Computed values

When CsGaTe<sub>2</sub> (#5) is calculated with PBE, the cell volume per atom is 42 A^3/atom. Experimentally, CsGaTe2 (C2/c) has a volume of 38.40 Å³/atom (diffraction).
We ran r2SCAN on Sr<sub>6</sub>Mn<sub>5</sub>Re<sub>6</sub>O<sub>32</sub> (#148) and found that its formation energy from the elements is -2.3 eV atom⁻¹.